Simulation summary

crystal  space group  system  functional  remark  result  experimental value
CrB-type HfAl  Cmcm  at 15 GPa  r2SCAN  -  N(E) within ~0.2 eV of E_F 0.461 states/eV per atom; average v_F 5.478 10⁵ m/s  -
SrZn2Ge2  I4/mmm  -  r2SCAN  -  cell length a 4.386 Å; lattice constant c 10.55 Å; density 5.953 g/cm³; avg. NN distance r_NN 2.720 Å  a = 4.391, c = 10.632 Å (powder XRD)
Ba2LaTaO6  No. 148  (0001) biaxial strain, ε = +2%  SevenNet-l3i5 (machine-learned potential)  -  strain energy per atom 8.405 meV/atom; average in-plane stress (σ_xx + σ_yy)/2 (tensile > 0) 4.040 GPa  -
Sr7CaTi8O24  No. 221  -  rigid-ion Morse (force field)  -  average volume per atom 12.0 Å³/atom  -
HgBe3S2Se2  No. 25  (010) biaxial strain, ε = +1%  r2SCAN  -  d_max from Be to its first coordination shell 2.254 Å; lattice strain Δd/d_0 of the (010) planes -0.613 %  -
ordered Sn0.5Si0.5C  No. 156  -  r2SCAN  doubtful: it includes the strain energy of another functional's geometry  enthalpy of formation 0.36 eV atom⁻¹  -
CoMo  No. 221  -  r2SCAN  -  calculated bandgap 0.00 eV  -
anti-CdCl2-type Cs2O  R-3m  -3.6% biaxial strain in the (0001) plane  PBE  doubtful  reciprocal of the direction-averaged inverse hole effective mass 2.479 m_e  -
CuGaC2O6  R-3  -  PBEsol  without LO-TO splitting  highest Γ-point phonon frequency 1384 cm^-1  -
caesium hexafluorotitanate (Cs2TiF6)  No. 164  -  LDA  -  average volume per atom 16.7 Å³/atom  volume = 18.59 Å³/atom (295 K, diffraction)
ordered Zr0.75Hf0.25  No. 221  -  PBEsol+SOC  -  N(E) within ~0.2 eV of E_F 1.497 states/eV per atom; average v_F 4.308 10⁵ m/s  -
Zr9V4Cr  No. 194  -  PBE  -  magnetic moment 0.00 μB per atom  -
AlBN2  P3m1  -3.6% biaxial strain in the (0001) plane, other dimensions held  GW (G0W0 from PBE)  -  calculated bandgap 5.15 eV  -
Cd3Be2S5  R3m  -  PET-OMat-S (machine-learned potential)  -  enthalpy of formation -0.67 eV atom⁻¹  -
NaAg3Li4S4  No. 215  -  PBE  -  calculated minimum vertical band gap 1.076 eV  -
AgCuS  Cmcm  +2.25% biaxial strain in the (100) plane, other dimensions held  PBEsol  -  avg. NN distance r_NN 2.314 Å; shortest center-to-vertex distance in the Ag coordination polyhedron 2.412 Å; d_max from Ag to its first coordination shell 2.412 Å  -
HfV3N4  Cmmm  -  r2SCAN  doubtful  magnetic moment 0.24 μB per atom  -
YFe3  R-3m  -0.8% biaxial strain in the (0001) plane  MACE-MPA-0 (machine-learned potential)  -  average volume per atom 15.4 Å³/atom  -
ScBi2AlO6  R3  -  SevenNet-l3i5 (machine-learned potential)  -  enthalpy of formation -2.09 eV atom⁻¹  -
ordered GaSe0.25S0.75  No. 156  -  HSE06@PBE  -  calculated minimum vertical band gap 2.153 eV  -
Mn3PtN  No. 166  at 16 gigapascals  r2SCAN  -  N(E) within ~0.4 eV of E_F 0.784 states/eV per atom; maximum local spin moment 2.697 μB  -
GeZrN2  No. 123  -  PET-OMat-S (machine-learned potential)  -  elastic modulus C44 48.30 GPa; VRH Poisson's ratio 0.306; longitudinal acoustic velocity (polycrystalline average) 6.623 km s⁻¹; aggregate shear-wave velocity V_S 3.500 km s⁻¹; θ_D from elastic constants 505.3 K  -
GaAl3As3P  R3m  -  PBEsol  -  elastic modulus C13 38.78 GPa; elastic modulus C33 147.1 GPa; elastic modulus C44 36.93 GPa; VRH Poisson's ratio 0.265; hardness (Vickers, empirical estimate) 6.336 GPa; longitudinal acoustic velocity (polycrystalline average) 5.876 km s⁻¹  -
TaGe2Sb  No. 160  -  revTPSS  -  N(E) within ~0.2 eV of E_F 0.563 states/eV per atom; average v_F 3.872 10⁵ m/s  -